Calculated properties

* CsGaS2-mC16 [C2/c]: Boltzmann equation in r2SCAN+rVV10 relative coherence contribution to the lattice thermal conductivity at 300 K (BTE, r2SCAN) 5.23 %, ratio of largest to smallest principal lattice thermal conductivity at 300 K from the phonon Boltzmann equation at the r²SCAN level 5.68, lattice contribution to the thermal conductivity along the least conducting axis at 300 K, calculated by solving the BTE with the r²SCAN functional 0.67 W m-1 K-1, mean phonon Γ/ω at 300 K (r2SCAN BTE) 3.54 %, isotropic average of the lattice thermal conductivity tensor at 300 K (Boltzmann transport, r2SCAN meta-GGA) 1.73 W m-1 K-1
* monoclinic LaBi3Te6 [P21/m]: Boltzmann equation in r2SCAN+rVV10 relative coherence contribution to the lattice thermal conductivity at 300 K (BTE, r2SCAN) 16.16 %, ratio of largest to smallest principal lattice thermal conductivity at 300 K from the phonon Boltzmann equation at the r²SCAN level 2.80, lattice contribution to the thermal conductivity along the least conducting axis at 300 K, calculated by solving the BTE with the r²SCAN functional 0.44 W m-1 K-1, mean phonon Γ/ω at 300 K (r2SCAN BTE) 2.53 %, isotropic average of the lattice thermal conductivity tensor at 300 K (Boltzmann transport, r2SCAN meta-GGA) 0.78 W m-1 K-1
* Na3Si3N5 [P-1]: Boltzmann equation in r2SCAN relative coherence contribution to the lattice thermal conductivity at 300 K (BTE, r2SCAN) 6.94 %, ratio of largest to smallest principal lattice thermal conductivity at 300 K from the phonon Boltzmann equation at the r²SCAN level 1.51, lowest directional κL at 300 K (r2SCAN) 5.97 W m-1 K-1, mean phonon Γ/ω at 300 K (r2SCAN BTE) 1.31 %, isotropic average of the lattice thermal conductivity tensor at 300 K (Boltzmann transport, r2SCAN meta-GGA) 7.40 W m-1 K-1
* monoclinic PbTi2O6 [C2/m]: Boltzmann equation in r2SCAN relative coherence contribution to the lattice thermal conductivity at 300 K (BTE, r2SCAN) 8.79 %, lattice thermal conductivity anisotropy κ_max/κ_min at 300 K (r2SCAN) 1.5, lowest directional κL at 300 K (r2SCAN) 4.77 W m-1 K-1, r2SCAN average phonon linewidth-to-frequency ratio at 300 K 3.1 %, isotropic average of the lattice thermal conductivity tensor at 300 K (Boltzmann transport, r2SCAN meta-GGA) 5.71 W m-1 K-1
* tetragonal ordered BeTe0.5S0.5 [I-42d]: Boltzmann equation in r2SCAN+rVV10 relative coherence contribution to the lattice thermal conductivity at 300 K (BTE, r2SCAN) 0.42 %, ratio of largest to smallest principal lattice thermal conductivity at 300 K from the phonon Boltzmann equation at the r²SCAN level 1.11, lattice contribution to the thermal conductivity along the least conducting axis at 300 K, calculated by solving the BTE with the r²SCAN functional 32.00 W m-1 K-1, mean phonon Γ/ω at 300 K (r2SCAN BTE) 0.38 %, average lattice thermal conductivity at 300 K (r2SCAN+rVV10) 33.14 W m-1 K-1
* Sr2NdBiO6 [P21/c]: Boltzmann equation in r2SCAN relative coherence contribution to the lattice thermal conductivity at 300 K (BTE, r2SCAN) 17.93 %, lattice thermal conductivity anisotropy κ_max/κ_min at 300 K (r2SCAN) 1.15, lowest directional κL at 300 K (r2SCAN) 2.32 W m-1 K-1, r2SCAN average phonon linewidth-to-frequency ratio at 300 K 3.7 %, isotropic average of the lattice thermal conductivity tensor at 300 K (Boltzmann transport, r2SCAN meta-GGA) 2.45 W m-1 K-1
* tetragonal LiCuIn2Te4 [I-4]: Boltzmann equation in r2SCAN+rVV10 relative coherence contribution to the lattice thermal conductivity at 300 K (BTE, r2SCAN) 0.99 %, ratio of largest to smallest principal lattice thermal conductivity at 300 K from the phonon Boltzmann equation at the r²SCAN level 1.00, lattice contribution to the thermal conductivity along the least conducting axis at 300 K, calculated by solving the BTE with the r²SCAN functional 5.45 W m-1 K-1, mean fractional phonon linewidth ⟨Γ/ω⟩ at T = 300 K from vdW-corrected r²SCAN 1.6 %, isotropic average of the lattice thermal conductivity tensor at 300 K (Boltzmann transport, r2SCAN meta-GGA) 5.46 W m-1 K-1
* LaMnSbO6 [P312]: Boltzmann equation in r2SCAN relative coherence contribution to the lattice thermal conductivity at 300 K (BTE, r2SCAN) 2.14 %, r2SCAN average phonon linewidth-to-frequency ratio at 300 K 1.0 %
* rhombohedral Sc3InS6 [R3]: Boltzmann equation in r2SCAN relative coherence contribution to the lattice thermal conductivity at 300 K (BTE, r2SCAN) 10.04 %, lattice thermal conductivity anisotropy κ_max/κ_min at 300 K (r2SCAN) 1.14, lowest directional κL at 300 K (r2SCAN) 2.75 W m-1 K-1, r2SCAN average phonon linewidth-to-frequency ratio at 300 K 2.3 %, isotropic average of the lattice thermal conductivity tensor at 300 K (Boltzmann transport, r2SCAN meta-GGA) 2.88 W m-1 K-1
* Cu2ZnSiTeS3 [Cm]: Boltzmann equation in r2SCAN relative coherence contribution to the lattice thermal conductivity at 300 K (BTE, r2SCAN) 1.70 %, ratio of largest to smallest principal lattice thermal conductivity at 300 K from the phonon Boltzmann equation at the r²SCAN level 1.28, lattice contribution to the thermal conductivity along the least conducting axis at 300 K, calculated by solving the BTE with the r²SCAN functional 5.10 W m-1 K-1, mean phonon Γ/ω at 300 K (r2SCAN BTE) 2.92 %, average lattice thermal conductivity at 300 K (r2SCAN) 5.68 W m-1 K-1
* tetragonal MgGeAs2 [I-42d]: Boltzmann equation in r2SCAN relative coherence contribution to the lattice thermal conductivity at 300 K (BTE, r2SCAN) 0.97 %, ratio of largest to smallest principal lattice thermal conductivity at 300 K from the phonon Boltzmann equation at the r²SCAN level 1.12, lattice contribution to the thermal conductivity along the least conducting axis at 300 K, calculated by solving the BTE with the r²SCAN functional 15.24 W m-1 K-1, mean phonon Γ/ω at 300 K (r2SCAN BTE) 0.60 %, isotropic average of the lattice thermal conductivity tensor at 300 K (Boltzmann transport, r2SCAN meta-GGA) 15.85 W m-1 K-1
* triclinic Bi3W2SbO12 [P1]: Boltzmann equation in r2SCAN relative coherence contribution to the lattice thermal conductivity at 300 K (BTE, r2SCAN) 46.06 %, ratio of largest to smallest principal lattice thermal conductivity at 300 K from the phonon Boltzmann equation at the r²SCAN level 1.70, lattice contribution to the thermal conductivity along the least conducting axis at 300 K, calculated by solving the BTE with the r²SCAN functional 0.97 W m-1 K-1, mean phonon Γ/ω at 300 K (r2SCAN BTE) 7.00 %, isotropic average of the lattice thermal conductivity tensor at 300 K (Boltzmann transport, r2SCAN meta-GGA) 1.38 W m-1 K-1
* monoclinic Sr2Hf3O8 [C2/m]: Boltzmann equation in r2SCAN relative coherence contribution to the lattice thermal conductivity at 300 K (BTE, r2SCAN) 4.00 %, ratio of largest to smallest principal lattice thermal conductivity at 300 K from the phonon Boltzmann equation at the r²SCAN level 1.64, lowest directional κL at 300 K (r2SCAN) 5.20 W m-1 K-1, mean phonon Γ/ω at 300 K (r2SCAN BTE) 1.90 %, isotropic average of the lattice thermal conductivity tensor at 300 K (Boltzmann transport, r2SCAN meta-GGA) 7.02 W m-1 K-1
* rhombohedral ZnInAsSe [R3m]: Boltzmann equation in r2SCAN+rVV10 relative coherence contribution to the lattice thermal conductivity at 300 K (BTE, r2SCAN) 0.79 %, ratio of largest to smallest principal lattice thermal conductivity at 300 K from the phonon Boltzmann equation at the r²SCAN level 1.08, lattice contribution to the thermal conductivity along the least conducting axis at 300 K, calculated by solving the BTE with the r²SCAN functional 9.79 W m-1 K-1, mean phonon Γ/ω at 300 K (r2SCAN BTE) 1.57 %, isotropic average of the lattice thermal conductivity tensor at 300 K (Boltzmann transport, r2SCAN meta-GGA) 10.06 W m-1 K-1
* tetragonal TlSe: Boltzmann equation in r2SCAN+rVV10 relative coherence contribution to the lattice thermal conductivity at 300 K (BTE, r2SCAN) 13.71 %, ratio of largest to smallest principal lattice thermal conductivity at 300 K from the phonon Boltzmann equation at the r²SCAN level 2.58, lattice contribution to the thermal conductivity along the least conducting axis at 300 K, calculated by solving the BTE with the r²SCAN functional 0.37 W m-1 K-1, mean phonon Γ/ω at 300 K (r2SCAN BTE) 6.99 %, average lattice thermal conductivity at 300 K (r2SCAN+rVV10) 0.56 W m-1 K-1; vs expt.: thermal conductivity 0.5 W/(m K) (300 K)
* monoclinic CsIn5S8 [C2/m]: Boltzmann equation in r2SCAN+rVV10 relative coherence contribution to the lattice thermal conductivity at 300 K (BTE, r2SCAN) 28.26 %, ratio of largest to smallest principal lattice thermal conductivity at 300 K from the phonon Boltzmann equation at the r²SCAN level 1.85, lattice contribution to the thermal conductivity along the least conducting axis at 300 K, calculated by solving the BTE with the r²SCAN functional 0.71 W m-1 K-1, mean phonon Γ/ω at 300 K (r2SCAN BTE) 5.30 %, isotropic average of the lattice thermal conductivity tensor at 300 K (Boltzmann transport, r2SCAN meta-GGA) 0.91 W m-1 K-1